DFT results

formula & symmetry & functional & result & measured \\
\hline
GdCuO$_3$ & Pnma & r2SCAN meta-GGA & pressure derivative of the band gap -5.7 meV/GPa; computed dE_g/d ln V 0.66 eV; logarithmic volume derivative of the magnetic moment 0.01; bulk modulus of elasticity 117 GPa & - \\
CaRhIrO6 & P-31c & r2SCAN meta-GGA & pressure derivative of the band gap -13.2 meV/GPa; computed dE_g/d ln V 1.28 eV; computed direct-gap volume deformation potential a$_V$ 0.75 eV; logarithmic volume derivative of the magnetic moment 0.37; bulk modulus of elasticity 97.4 GPa & - \\
Sr$_2$ZnZrS$_5$ & Cmc2$_1$ & r2SCAN meta-GGA & pressure derivative of the band gap -48.1 meV/GPa; computed dE_g/d ln V 2.47 eV; computed direct-gap volume deformation potential a$_V$ 2.25 eV; bulk modulus of elasticity 51.4 GPa & - \\
C24H26Cl2CoN4O16 & P-1 & r2SCAN+rVV10 & pressure derivative of the band gap -60.3 meV/GPa; computed dE_g/d ln V 0.89 eV; computed direct-gap volume deformation potential a$_V$ 0.73 eV; bulk modulus of elasticity 14.7 GPa & - \\
MgSO4 & Pnma & r2SCAN meta-GGA & pressure derivative of the band gap 88.5 meV/GPa; computed dE_g/d ln V -3.39 eV; computed direct-gap volume deformation potential a$_V$ -2.71 eV; bulk modulus of elasticity 38.3 GPa & MgSO4 (Cmcm): bulk modulus 64.11 GPa (neutron powder diffraction to 6.4 GPa at room temperature) \\
AgGaP$_2$Se$_6$ & P$\bar{3}$1c & r2SCAN+rVV10 & pressure derivative of the band gap -34.4 meV/GPa; computed dE_g/d ln V 0.87 eV; computed direct-gap volume deformation potential a$_V$ 1.04 eV; bulk modulus of elasticity 25.3 GPa & - \\
AuRuF6 & C2/m & r2SCAN+rVV10 & pressure derivative of the band gap -52.0 meV/GPa; computed dE_g/d ln V 1.52 eV; computed direct-gap volume deformation potential a$_V$ 1.44 eV; logarithmic volume derivative of the magnetic moment 0.13; bulk modulus of elasticity 29.2 GPa & - \\
C7H13ClN2O & P-1 & r2SCAN+rVV10 & pressure derivative of the band gap -129 meV/GPa; computed dE_g/d ln V 1.60 eV; computed direct-gap volume deformation potential a$_V$ 0.69 eV; bulk modulus of elasticity 12.4 GPa & - \\